With HSE06@PBE, we obtain for a rutile-type silica(0 0 1) slab (thickness t = 4.0 Å) an ionization energy of 8.4 eV. When SiO2 (amorphous) is measured, the ionisation energy is 9.4 eV.

Calculations on a wurtzite gallium phosphide(11-20) slab in P63mc, hexagonal (thickness t = 7.8 Å) with GLLB-SC yield a calculated E_g (direct) of 3.142 eV. Experiment gives GaP (P63mc) a band gap of 2.19 eV (nanostructure, film, 10 K, photoluminescence excitation).

With PBE+D3(BJ), we obtain for BiSbTe3 in C2/m, monoclinic an a-axis lattice constant of 20.23 Å, a cell length b of 4.328 Å, a cell parameter along the c axis of 7.510 Å, a calculated density of 7.264 g/cm3, a nearest-neighbor distance averaged over all atoms of 3.048 Å and an angle between the a and c axes of the conventional cell of 97.01 deg.

Calculations on ordered In0.25Ga0.75Sb in P-43m, cubic with SevenNet-l3i5 (machine-learned potential) yield a bulk modulus of 29 GPa.

With DFT (PBEsol), we obtain for a N-on-O substitution (NO) in tetragonal germanium dioxide (-2% biaxial strain in the (001) plane, 1/16 doping) a net spin magnetic moment per cell of 1 Bohr magnetons.

With optB88-vdW, we obtain for a 3C-silicon carbide(1 1 0) slab (film thickness: 7.7 Å, termination: H) an electron affinity of 3.1 eV.

With DFT-LDA, we obtain for P substituting for Sn in SnSi3 in P3m1 (1 in 9) (remark: doubtful) a net spin magnetic moment per cell of 0.000 Bohr magnetons and a maximum atom-resolved spin moment of 0.000 Bohr magnetons.

With r2SCAN meta-GGA, we obtain for CoNiAl2 in Pmma, orthorhombic (remark: doubtful: it includes the strain energy of another functional's geometry) a formation enthalpy of -0.6 eV atom⁻¹.

Calculations on neutral Li in an interstitial position (Li_{i}) in Sc2BiO4Cl in P4/mmm, tetragonal (32 atoms per supercell, pure elements as reference) with DFT (PBEsol) yield a defect formation enthalpy ΔH_f of 0.0 eV.

With SCC-DFTB (tight binding), we obtain for the (0001) surface of hcp Ag in P63/mmc (9.4 Å film) a N(E) within ~0.2 eV of E_F of 0.357 states/eV per atom.

Calculations on ordered Mg0.375Zn0.625S in Pm, monoclinic with PET-OMAD-S+D3(BJ) (machine-learned potential) yield a cell volume per atom of 20 Å³ per atom.

Calculations on a sheet of SbInSe2Te with DFT (PBEsol) (remark: doubtful) yield an electron affinity of 4.1 eV.

With PET-OMat-S (machine-learned potential), we obtain for Hf2N2Se in P-3m1, trigonal a cell volume per atom of 15 Å³ per atom.

With DFT (PBEsol), we obtain for lutetium oxide in R-3c, rhombohedral a bulk modulus of 162 GPa. Measurements on Lu2O3 (Ia-3) find a bulk modulus of 139 GPa (293 K).

With vdW-DF, we obtain for a wurtzite copper(I) chloride(10-10) slab in P63mc, hexagonal (thickness t = 6.6 Å) an E_surf of 0.2 J m-2.

With HSE06@PBE, we obtain for an atomically thin sheet of ordered Sb2Se0.5Te2.5 in C2/m, monoclinic (1 ML) a calculated E_g (direct) of 1.219 eV.